Calculated properties

According to HSE06 hybrid DFT, Bi₈CdZn [P1̄, #2] has a calculated E_g of 0.00 eV.
At the rVV10 level, CaH₂Te₂ [P3̄m1, #164] shows a hole eff. mass (directional harmonic avg.) of 0.512 mₑ, a polycrystalline shear modulus in the Voigt-Reuss-Hill approximation of 5.29 GPa, a modulus of elasticity (Hill average) of 14.24 GPa, an elastic stiffness coefficient c11 of 26.70 GPa and an elastic stiffness coefficient c12 of 18.48 GPa.
At the r2SCAN meta-GGA level, URuB4 [Cmmm] (+3% uniaxial strain along [001], other dimensions held) shows an average nearest-neighbor distance ⟨d_NN⟩ of 1.987 Å, a minimum distance from U to its nearest neighbors of 2.659 Å and a maximum first-shell U–neighbour separation r_max of 3.129 Å.
According to DFT (PBEsol), Sb2RuFeO6 [Cm] has an average volume per atom of 12.9 Å³/atom.
According to DFT (PBEsol), CoHf₆Se₂ [P6̄2m, #189] has an average volume per atom of 18.2 Å³/atom.
According to DFT (PBEsol), Hf4CAs [I41md] (remark: without LO-TO splitting) has an ω_max(Γ) of 618 1/cm.
At the r²SCAN+rVV10 level, PtSn₂Se₆ [C2/m, #12] (+2% biaxial strain in the (001) plane) shows a lattice parameter a of 13.99 Å, a length of lattice vector b of 3.875 Å, a c of 8.620 Å, a calculated density of 6.622 g/cm^3, an average nearest-neighbor distance ⟨d_NN⟩ of 2.604 Å and a minimum distance from Sn to its nearest neighbors of 2.702 Å.
According to DFT-LDA, Ni₆PdFe [P4/mmm, #123] has a lowest zone-centre optic mode frequency (negative when imaginary) of 143.0 1/cm.
According to DFT (PBEsol), Al₂CuCo [P4/mmm, #123] (on the lattice of RuCuAl2) has a calculated E_g of 0.00 eV.
According to PET-MAD-S 1.6 (machine-learned potential), Zn6STeSe4 [C2/m] has a lowest zone-centre optic mode frequency (negative when imaginary) of -71.07 1/cm.
According to r2SCAN meta-GGA, Nb6C5N [P-31m] (-1% biaxial strain in the (0001) plane) has a strain component in the direction normal to (0001) of 0.630 %.
According to DFT (PBEsol), TiWAs [P-62m] has an average volume per atom of 15.3 Å³/atom.
At the HSE06+D3 level, C₆H₅FN₂O₂ [P2₁/c, #14] shows an average volume per atom of 9.7 Å³/atom. In the lab, C6H5FN2O2 (P21/c) shows a volume of 9.74 Å³/atom (120 K, diffraction).
At the r2SCAN meta-GGA level, ZnZr₆Sb₂ [P6̄2m, #189] (at 3 GPa) shows a lattice parameter a of 7.648 Å, a c of 3.808 Å, a calculated density of 7.372 g/cm^3, an average nearest-neighbor distance ⟨d_NN⟩ of 2.843 Å, a minimum distance from Zr to its nearest neighbors of 2.668 Å and a maximum first-shell Zr–neighbour separation r_max of 3.300 Å.
At the HSE06+D3(BJ) level, ZrW₃S₆Te₂ [Imm2, #44] (+2% uniaxial strain along [001]) shows an electronic density of states near the Fermi level (within about 0.4 eV) of 0.226 states/eV per atom, a total energy per atom referenced to zero strain of 4.697 meV/atom and a uniaxial stress (tension positive) of 3.812 GPa.
According to r2SCAN meta-GGA, CuAu₃La₄ [Pmm2, #25] has a calculated density of 9.258 g/cm^3, an average nearest-neighbor distance ⟨d_NN⟩ of 3.089 Å, a lattice parameter a of 3.989 Å, a length of lattice vector b of 4.761 Å, a c of 11.43 Å and an Au-site bond distance averaged over the first neighbor shell of 3.153 Å.
At the EAM (force field) level, Ag₃Co₃W₂ [Amm2, #38] (+1.5% shear strain between [100] and [001]) (remark: doubtful: the cells may differ in a second way, such as a distortion that only some of them made, so their differences needn't come from the stated change) shows a total energy per atom referenced to zero strain of -26.92 meV/atom and a shear stress component of -3.120 GPa.
According to r2SCAN meta-GGA, TaWSi4 [P4/nmm] has an average volume per atom of 13.9 Å³/atom.
At the PET-OMat-S (machine-learned potential) level, W2Co3Cu [R-3m] shows a polycrystalline shear modulus in the Voigt-Reuss-Hill approximation of 117.5 GPa, a modulus of elasticity (Hill average) of 302.4 GPa, an elastic stiffness coefficient c11 of 407.3 GPa, an elastic stiffness coefficient c12 of 164.6 GPa, an elastic stiffness coefficient c13 of 146.6 GPa and an elastic stiffness coefficient c33 of 395.8 GPa.
According to r2SCAN meta-GGA, Ba2MnTeO6 [I4/mmm] (remark: not the ground state) has a calculated E_g of 0.69 eV.
According to DFT (PBEsol), Ge₄SSe₂Te [I4̄m2, #119] has an average volume per atom of 22.1 Å³/atom.
According to DFT (PBEsol), Mn₂Li₁₄O₉ [P3̄, #147] (+3% biaxial strain in the (0001) plane) has an average volume per atom of 9.6 Å³/atom.
At the r2SCAN meta-GGA level, Mn₃CeB₂ [P6/mmm, #191] (remark: doubtful) shows an electronic density of states near the Fermi level (within about 0.2 eV) of 0.709 states/eV per atom, a spin polarization ratio near the Fermi energy of -58.44 % and a maximum spin magnetic moment on a single atom of 2.457 μB.
According to r2SCAN meta-GGA, RuCo3NiAg3 [P1] (P1 order with 47% unlike pairs) (remark: doubtful) has a formation energy per atom of 0.32 eV/atom.
According to HSE06 hybrid DFT, trirutile VTa₂O₆ (-1% biaxial strain in the (100) plane) (remark: not the ground state) has a magnetic moment per atom of 0.33 μ_B/atom.
According to r2SCAN meta-GGA, Pb2V3O8 [C2/m] has a magnetic moment per atom of 0.23 μ_B/atom.
At the MACE-MPA-0 (machine-learned potential) level, Cu₃SnO₄ [Amm2, #38] shows an average volume per atom of 13.1 Å³/atom.
At the PET-OMat-S (machine-learned potential) level, FeHfAs [P6̄2m, #189] (remark: not the ground state) shows a bulk modulus B of 156 GPa.
At the DFT (PBEsol) level, TiW2Al6 [C222] (at 6 GPa) shows an average volume per atom of 14.9 Å³/atom.
According to r²SCAN+D3(BJ), Xe [Im-3m] has an average volume per atom of 62.9 Å³/atom.
At the HSE06 hybrid DFT level, Mn₂O₃ [R3̄, #148] shows a magnetic moment per atom of 1.60 μ_B/atom.
At the DFT-LDA level, Cd₅BeTe₆ [P3m1, #156] (+2.4% biaxial strain in the (11-20) plane) shows a calculated E_g of 0.37 eV.